When K2SrPuO4 (P2/m) is calculated with r2SCAN, the E_f is -2.67 eV/atom. When hexagonal CuBaP (P63/mmc) is calculated with r2SCAN, the E_f is -0.89 eV/atom. We ran r2SCAN on tetragonal Ag2CaSi2 (I4/mmm) and found that its E_f is -0.30 eV/atom. We ran r2SCAN+U on tetragonal Cu2GdKF8 (I422) and found that its E_f is -2.93 eV/atom. We ran r2SCAN on Zr2WMn3 (R-3m) and found that its E_f is -0.08 eV/atom. When orthorhombic Ga2FeBa4S6F4 (Pnma) is calculated with r2SCAN, the E_f is -2.42 eV/atom. When orthorhombic SnInCu6 (Pmm2) is calculated with r2SCAN, the E_f is 0.01 eV/atom. We ran r2SCAN+rVV10 on CaAgSeI (R-3m) and found that its E_f is -1.30 eV/atom. When rhombohedral Ga2LiRbH8 (R-3) is calculated with r2SCAN, the E_f is -0.20 eV/atom. We ran r2SCAN on tetragonal AuPt2Pd9 (P4/mmm) and found that its E_f is -0.03 eV/atom. When K3Ta3Si2O13 (P-62m) is calculated with r2SCAN, the E_f is -2.98 eV/atom. When rhombohedral Ir2Te3 (R-3c) is calculated with r2SCAN, the E_f is -0.26 eV/atom. We ran r2SCAN+U on monoclinic CeKRb2F6 (P21/c) and found that its E_f is -3.54 eV/atom. We ran r2SCAN on inverse Heusler NiFe2Si and found that its E_f is -0.30 eV/atom. When monoclinic PuIn3S6 (P21/m) is calculated with r2SCAN, the E_f is -1.08 eV/atom. We ran r2SCAN on tetragonal RuNiNb6 (I4/mmm) and found that its E_f is -0.09 eV/atom. We ran r2SCAN+rVV10 on monoclinic Pu4AsBr5 (C2/m) and found that its E_f is -1.64 eV/atom. When tetragonal Pd9MoV2 (P4/mmm) is calculated with r2SCAN, the E_f is -0.18 eV/atom. When orthorhombic Pt3SrO6 (Cmmm) is calculated with r2SCAN, the E_f is -1.17 eV/atom. When Sn2Co3 (NiAs type, P63/mmc) is measured, the formation enthalpy is -56.4 kJ/mol (298 K). When rhombohedral Sn2Co3 (R-3m) is calculated with r2SCAN, the E_f is 0.11 eV/atom. When rhombohedral Ag4CuS2 (R-3m) is calculated with r2SCAN, the E_f is -0.04 eV/atom. In the lab, UNa2O4 (Pccn) shows a formation enthalpy of -1880 kJ/mol (at 298 K, by solution calorimetry). We ran r2SCAN on orthorhombic UNa2O4 (Pccn) and found that its E_f is -2.78 eV/atom. We ran r2SCAN+rVV10 on rhombohedral Pu3Rb3SbSe8 (R-3m) and found that its E_f is -1.51 eV/atom. We ran r2SCAN+U on monoclinic MoLaSr2O6 (P21/c) and found that its E_f is -2.98 eV/atom. When tetragonal Zn2RhTi3 (P4mm) is calculated with r2SCAN, the E_f is -0.41 eV/atom. We ran r2SCAN on LaPdAgAu (R3m) and found that its E_f is -0.61 eV/atom. We ran r2SCAN on Mn2VTe4 (C2/m) and found that its E_f is -0.53 eV/atom. When cubic PuYRb2O6 (Fm-3m) is calculated with r2SCAN, the E_f is -2.71 eV/atom. We ran r2SCAN on orthorhombic AlBa3 (Cmcm) and found that its E_f is -0.07 eV/atom. We ran r2SCAN on triclinic SnPd6Ti3 (P-1) and found that its E_f is -0.57 eV/atom. When triclinic CuBaP2O7 (P-1) is calculated with r2SCAN+U, the E_f is -2.54 eV/atom. When SrCaGaGe (Amm2) is calculated with r2SCAN, the E_f is -0.66 eV/atom.